Calculated properties

Crystal, Space group, System, expt., Method, Remark, Result
cubic cesium hexafluoroaluminate, Fm-3m, -0.5% [110] uniaxial strain, -, DFT (r2SCAN), without LO-TO splitting, highest zone-center phonon 566 cm-1
CoRuGeSi, Pmn2_1, -, -, MACE-MPA-0 (machine-learned potential), -, shear modulus (Hill average) 85.65 GPa; Young's modulus (Hill average) 218.9 GPa; Poisson's ratio (Hill average) 0.278; longitudinal speed of sound in a polycrystal 5.918 km/s; transverse speed of sound in a polycrystal 3.281 km/s; elastic Debye temperature 455.8 K
Fe5Co2Ni3, P2/m, -2% [010] uniaxial strain, -, DFT (PBEsol), -, magnetic moment 1.7 μB/atom
MnCoNi6, P4/mmm, +3% isotropic strain within the (001) plane, -, DFT (PBE), -, volume 11 Å³/atom
CdZn3O4, Amm2, -, -, DFT (r2SCAN), -, formation energy -1.5 eV/atom
GeSnO4, P21/c, +0.8% biaxial strain in the (001) plane, -, DFT (PBE), -, theoretical smallest direct gap 0.712 eV
CuCo, R-3m, -, -, MACE-MPA-0 (machine-learned potential), -, elastic constant C44 61.85 GPa; Poisson's ratio (Hill average) 0.308; longitudinal speed of sound in a polycrystal 5.591 km/s; transverse speed of sound in a polycrystal 2.944 km/s; elastic Debye temperature 434.8 K
Zr4Pt3NiGe4, R3m, -, -, MACE-MPA-0 (machine-learned potential), -, elastic constant C44 53.50 GPa; Poisson's ratio (Hill average) 0.343; longitudinal speed of sound in a polycrystal 5.060 km/s; transverse speed of sound in a polycrystal 2.472 km/s; elastic Debye temperature 308.8 K
SnS, -, "sheet, -0.75% biaxial strain in its plane", -, DFT (PBEsol), -, mean distance to the nearest neighbour 2.557 Å; height between the outermost atoms 2.880 Å; shortest distance from S to its first shell of neighbours 2.557 Å; longest distance from S to its first shell of neighbours 2.951 Å
Sc2O3 (scandia), R-3c, -, -, DFT-LDA, -, lowest optical phonon at the zone centre (negative if imaginary) 213.7 cm⁻¹
YSc2InN4, R-3m, -, -, MACE-MPA-0 (machine-learned potential), -, volume 13 Å³/atom
K4Sb2O5, Amm2, -2.4% [001] uniaxial strain, -, PET-OMat-S (machine-learned potential), -, "energy relative to the unstrained cell 1.167 meV/atom; uniaxial stress, positive in tension -0.724 GPa"
CsGeI2Br, Pmmm, +2% [100] uniaxial strain, -, DFT (PBE), -, theoretical smallest direct gap 1.847 eV
Li2ThN2, P-3, at p = 3 GPa, Li2ThN2 (P-3) at ambient pressure: volume = 13.11 Å³/atom (diffraction), DFT (r2SCAN), -, volume 13 Å³/atom
NaCoCl3, Cmcm, -, -, PBE+U, -, largest spin moment on one atom 2.638 μB
La2CoO4, I4/mmm, "(001) biaxial strain, ε∥ = +2.4%, ε⊥ = 0", -, SevenNet-l3i5 (machine-learned potential), -, "energy relative to the unstrained cell 12.54 meV/atom; mean in-plane stress, positive in tension 5.845 GPa"
Bi3InSeTe5, Cm, -, -, HSE06@PBE, -, theoretical smallest direct gap 1.142 eV
ordered Sn0.0625Ge0.1875Si0.75, R3m, -, -, DFT (r2SCAN), -, volume 21 Å³/atom
CsNaGeAs2, Ima2, -, -, HSE06@PBE, -, theoretical band gap 1.3 eV
Tl2LiScF6, Fm-3m, at 6 GPa, -, MACE-MPA-0 (machine-learned potential), -, volume 14 Å³/atom
VRuSi, F-43m, -, -, SevenNet-l3i5 (machine-learned potential), -, lowest optical phonon at the zone centre (negative if imaginary) 278.2 cm⁻¹
4H-zinc sulphide, -, -0.8% isotropic strain within the (0001) plane, "unstrained ZnS (4H, P63mc): band gap = 3.85 eV", HSE06@PBE, -, theoretical band gap 3.2 eV
Cd5SnS2Se4, P3m1, -, -, DFT (PBE), -, electron effective mass 0.16 m_e
Ti4Hf4CN7, Amm2, -, -, PET-MAD-S 1.6 (machine-learned potential), -, volume 11 Å³/atom